{"formula": "ordered In0.5Al0.5P0.5As0.5", "sg": "P222_1", "xc": "HSE06", "computed band gap [eV]": 1.92}
{"formula": "TaV2C2", "sg": "R-3m", "xc": "PBEsol", "average volume per atom [Å³ per atom]": 10.9}
{"formula": "WRuAl2", "sg": "I4/mmm", "xc": "PBEsol", "average volume per atom [Å³ per atom]": 14.4}
{"formula": "TaVB4", "sg": "P6/mmm", "case": "1 + 1 superlattice", "xc": "r²SCAN", "near-Fermi-level density of states (DOS, window half-width ≈ 0.4 eV) [states/eV per atom]": 0.377, "Drude ħω_p (rms average over x, y and z) [eV]": 6.623, "Drude ħω_p (ab-plane component) [eV]": 6.771, "c-axis unscreened plasma energy [eV]": 6.316, "product of resistivity and electron mean free path, averaged over directions [10⁻¹⁶ Ω m²]": 7.186, "bulk resistivity × MFP, basal plane [10⁻¹⁶ Ω m²]": 6.879}
{"formula": "ordered Ta1.5Nb2.5Pt", "sg": "Amm2", "case": "+1.2% shear strain between [010] and [100]", "xc": "PET-MAD-S 1.6 (machine-learned potential)", "remark": "without LO-TO splitting", "highest optical phonon frequency at Γ [cm-1]": 225}
{"formula": "Rb2LaBiS4", "sg": "P2/m", "xc": "r²SCAN", "CBM effective mass [m0]": 0.43}
{"formula": "Ti4AsPS4", "sg": "P2/m", "xc": "HSE06+D3(BJ)", "B0 [GPa]": 70}
{"formula": "Pb2SnSSe2", "sg": "P-3m1", "case": "-1% biaxial strain in the (10-10) plane", "xc": "BEEF-vdW", "lowest zone-center optical phonon frequency (negative if imaginary) [cm-1]": -34.76}
{"formula": "In2GaAlP4", "sg": "P3m1", "case": "at 6 GPa", "xc": "GAM", "average volume per atom [Å³ per atom]": 21.7}
{"formula": "Cd2AgZn", "sg": "P4mm", "case": "on the lattice of Au2AgZn", "xc": "r²SCAN", "near-Fermi-level density of states (DOS, window half-width ≈ 0.2 eV) [states/eV per atom]": 0.215, "Drude ħω_p (rms average over x, y and z) [eV]": 8.587, "Drude ħω_p (ab-plane component) [eV]": 8.578, "c-axis unscreened plasma energy [eV]": 8.605, "product of resistivity and electron mean free path, averaged over directions [10⁻¹⁶ Ω m²]": 10.69, "bulk resistivity × MFP, basal plane [10⁻¹⁶ Ω m²]": 10.68}
{"formula": "ordered Ga0.5Al0.5As0.5Sb0.5", "sg": "R3m", "case": "+3% shear strain between [11-20] and [0001]", "xc": "r²SCAN", "lowest zone-center optical phonon frequency (negative if imaginary) [cm-1]": 41.92}
{"formula": "VRh", "sg": "Pm-3m", "xc": "HSE06", "average volume per atom [Å³ per atom]": 14.1, "experiment": "VRh (P4/mmm): volume 13.58 Å³/atom (diffraction)"}